{"formula": "V₃Ti₃GeSi₂", "sg": "No. 174", "xc": "DFT (PBEsol)", "crystal density [g cm⁻³]": 5.489, "average nearest-neighbor distance ⟨d_NN⟩ [angstrom]": 2.494, "unit-cell parameter a [angstrom]": 6.672, "unit-cell parameter c [angstrom]": 3.336, "mean V-site bond distance (CN = 12) [angstrom]": 2.743}
{"formula": "BAlP₂", "sg": "No. 160", "xc": "DFT (PBE)", "mean atomic volume [A^3/atom]": 16.2}
{"formula": "WSe₂", "case": "isolated sheet", "xc": "SCAN", "min. optical phonon freq. at Γ (imag. as negative) [cm-1]": 182.4}
{"formula": "ordered Sc₀.₈In₀.₂N", "sg": "No. 166", "case": "biaxially strained by -1.6% in the (0001) plane", "xc": "DFT (PBEsol)", "mean atomic volume [A^3/atom]": 11.2}
{"formula": "Ti₃SrBa₂O₉", "sg": "No. 25", "case": "ε_[010] = +1%, uniaxial", "xc": "DFT (PBE)", "mean atomic volume [A^3/atom]": 13.0}
{"formula": "RbF", "sg": "No. 225", "case": "ε_[110] = +1%, uniaxial", "xc": "hybrid DFT (HSE06)", "calculated E_g (direct) [eV]": 8.278, "experiment": "unstrained RbF (NaCl structure, Fm-3m): band gap = 10.3 eV"}
{"formula": "wurtzite AlSb", "case": "biaxially strained by +1.6% in the (0001) plane", "xc": "CHGNet 0.3.0 (machine-learned potential)", "mean atomic volume [A^3/atom]": 30.5, "experiment": "unstrained AlSb (F-43m): volume = 28.86 Å³/atom (diffraction)"}
{"formula": "L10 FePt", "sg": "P4/mmm", "xc": "MS2", "mean atomic volume [A^3/atom]": 13.6, "experiment": "volume = 13.70 Å³/atom (diffraction)"}
{"formula": "Co₅PtFeMn", "sg": "No. 47", "case": "ε_[010] = +1%, uniaxial", "xc": "DFT (PBE)", "calculated band gap [eV]": 0.00}
{"formula": "Si2N2O", "sg": "Cmc21", "xc": "DFT (LDA)", "mean atomic volume [A^3/atom]": 11.7, "experiment": "volume = 11.70 Å³/atom (diffraction)"}
{"formula": "SnAuMgLi", "sg": "No. 216", "case": "same cell size and shape as LiMgPdSn", "xc": "DFT (PBEsol)", "min. optical phonon freq. at Γ (imag. as negative) [cm-1]": 129.2}
{"formula": "andalusite (Al₂SiO₅)", "case": "ε_[001] = +4.5%, uniaxial", "xc": "PW91", "m_e* [m₀]": 0.53}
{"formula": "Ge2SiN4", "sg": "P21/m", "case": "+3% biaxial strain in the (001) plane", "xc": "DFT (LDA)", "m_e* [m₀]": 0.34}
{"formula": "Al₂RuN₃", "sg": "No. 59", "xc": "DFT (PBEsol)", "mean atomic volume [A^3/atom]": 8.8}
{"formula": "rock-salt CaO", "sg": "No. 225", "xc": "DFT (PBEsol)", "mean high-frequency relative permittivity": 3.852, "directionally averaged long-wavelength refractive index": 1.963, "birefringence (n_e − n_o)": 0.000, "experiment": "electronic permittivity = 3.27, refractive index = 1.837 (single crystal, at 589 nm, 298 K)"}
{"formula": "ZnCu₂O₄", "sg": "No. 141", "case": "-1.5% equibiaxial strain in (100), other strain components zero", "xc": "MACE-MPA-0+D3(BJ) (machine-learned potential)", "energy difference ΔE with respect to the unstrained lattice [meV atom⁻¹]": 2.920, "average of the two in-plane principal stresses (tension taken as positive) [GPa]": -2.765}
{"formula": "ordered CdS₀.₅Se₀.₅", "sg": "No. 115", "case": "biaxially strained by -2.4% in the (001) plane", "xc": "HSE06@PBE", "calculated E_g (direct) [eV]": 1.483}
{"formula": "FeMn", "sg": "No. 123", "case": "ε_[001] = +0.8%, uniaxial", "xc": "DFT (PBEsol)", "remark": "doubtful", "mean atomic volume [A^3/atom]": 10.1}
{"formula": "CuNiCo₂", "sg": "No. 139", "xc": "DFT (PBEsol)", "mean atomic volume [A^3/atom]": 10.6}
{"formula": "ordered ZrCoAs₀.₅Sb₀.₅", "sg": "No. 160", "xc": "PET-OMat-S (machine-learned potential)", "mean atomic volume [A^3/atom]": 17.8}
{"formula": "Hf4AlGa", "sg": "P4/nbm", "xc": "DFT (PBE)", "E_form [eV per atom]": -0.33}
{"formula": "ordered Sn₀.₇₅Ge₀.₂₅O₂", "sg": "No. 12", "case": "ε_[100] = -3%, uniaxial", "xc": "DFT (PBE)", "reciprocal of the direction-averaged inverse hole effective mass [m₀]": 3.011, "energy difference ΔE with respect to the unstrained lattice [meV atom⁻¹]": 4.258, "uniaxial stress (+ tensile, − compressive) [GPa]": -3.633}
{"formula": "Sn₂In₃Ag₃", "sg": "No. 6", "xc": "MACE-MPA-0 (machine-learned potential)", "mean atomic volume [A^3/atom]": 24.4}
{"formula": "Sc₂YN₃", "sg": "No. 123", "case": "biaxially strained by -1.5% in the (100) plane", "xc": "DFT (LDA)", "energy difference ΔE with respect to the unstrained lattice [meV atom⁻¹]": 8.377, "average of the two in-plane principal stresses (tension taken as positive) [GPa]": -7.328}